We ran PBE+D3(BJ) on Bi2Lu2AsCl (P3m1) and found that its density of states within about 0.4 eV of the Fermi level is 0.662 states/eV per atom.
We ran DFT (r2SCAN) on Ti2WTa4C7 (Cm) (ε_biax = -2.4% in the (001) plane, all other strains zero) and found that its calculated band gap is 0.00 eV.
When V2ZnO6 (C2) (under 15 GPa) is calculated with DFT-PBEsol, the volume is 9.8 Å³/atom. In experiments on V2ZnO6 (C2) at ambient pressure, the volume is 11.07 Å³/atom (diffraction).
We ran PBE+D3 on Sb3Se2S (P-3m1) (remark: doubtful) and found that its density of states within about 0.2 eV of the Fermi level is 0.451 states/eV per atom.